{"compound": "AlZnAsSe", "space_group": "R3m, #160", "method": "DFT (PBEsol)", "a [angstrom]": 4.000, "lattice constant c [angstrom]": 19.55, "mass per unit volume [g cm⁻³]": 4.528, "average distance from each atom to its closest neighbor [angstrom]": 2.427}
{"compound": "Sn3Ge2Si", "space_group": "P3m1, #156", "system": "(0001)-plane biaxial strain: +0.75%", "method": "r2SCAN meta-GGA", "a [angstrom]": 4.330, "lattice constant c [angstrom]": 21.21, "mass per unit volume [g cm⁻³]": 5.106, "average distance from each atom to its closest neighbor [angstrom]": 2.604, "smallest first-neighbour distance of germanium [angstrom]": 2.404, "maximum first-shell Ge–neighbour separation r_max [angstrom]": 2.668}
{"compound": "SnGe5SeTe5", "space_group": "Cm, #8", "system": "+3% uniaxial strain parallel to [001]", "method": "r2SCAN meta-GGA", "remark": "doubtful: the cells may differ in a second way, such as a distortion that only some of them made, so their differences needn't come from the stated change", "a [angstrom]": 22.44, "lattice parameter b [angstrom]": 4.209, "mass per unit volume [g cm⁻³]": 6.026, "average distance from each atom to its closest neighbor [angstrom]": 2.787, "smallest first-neighbour distance of tin [angstrom]": 2.817, "maximum first-shell Sn–neighbour separation r_max [angstrom]": 3.349}
{"compound": "BaHSeBr", "space_group": "P63mc", "method": "r2SCAN meta-GGA", "a [angstrom]": 5.434, "lattice constant c [angstrom]": 9.625, "mass per unit volume [g cm⁻³]": 4.011, "average distance from each atom to its closest neighbor [angstrom]": 2.367}
{"compound": "GaMg", "space_group": "C2/m, #12", "system": "+1.6% uniaxial strain parallel to [001]", "method": "r2SCAN meta-GGA", "remark": "doubtful: the cells may differ in a second way, such as a distortion that only some of them made, so their differences needn't come from the stated change", "a [angstrom]": 10.46, "lattice parameter b [angstrom]": 3.085, "mass per unit volume [g cm⁻³]": 4.128, "average distance from each atom to its closest neighbor [angstrom]": 2.852, "smallest first-neighbour distance of magnesium [angstrom]": 2.887, "maximum first-shell Mg–neighbour separation r_max [angstrom]": 3.351}
{"compound": "SnInNiPd", "space_group": "P4mm, #99", "system": "-3.6% uniaxial strain parallel to [001]", "method": "r2SCAN meta-GGA", "a [angstrom]": 3.656, "lattice constant c [angstrom]": 5.261, "mass per unit volume [g cm⁻³]": 9.415, "average distance from each atom to its closest neighbor [angstrom]": 2.572, "smallest first-neighbour distance of palladium [angstrom]": 2.553, "maximum first-shell Pd–neighbour separation r_max [angstrom]": 3.074}
{"compound": "TlSe-type InGaSe2", "space_group": "I4/mcm", "system": "+1.6% uniaxial strain along [110]", "method": "r2SCAN meta-GGA", "a [angstrom]": 8.161, "lattice constant c [angstrom]": 6.318, "mass per unit volume [g cm⁻³]": 5.407, "average distance from each atom to its closest neighbor [angstrom]": 2.614, "smallest first-neighbour distance of indium [angstrom]": 3.159, "maximum first-shell In–neighbour separation r_max [angstrom]": 3.466, "experiment": "unstrained InGaSe2 (I4/mcm): a = 8.051, c = 6.317 Å (X-ray diffraction)"}
{"compound": "Y6As2SbBi3", "space_group": "C2/m, #12", "system": "-3% uniaxial strain parallel to [100]", "method": "r2SCAN meta-GGA", "a [angstrom]": 18.36, "lattice parameter b [angstrom]": 4.348, "lattice constant c [angstrom]": 8.705, "mass per unit volume [g cm⁻³]": 6.999, "average distance from each atom to its closest neighbor [angstrom]": 2.951, "smallest first-neighbour distance of arsenic [angstrom]": 2.876}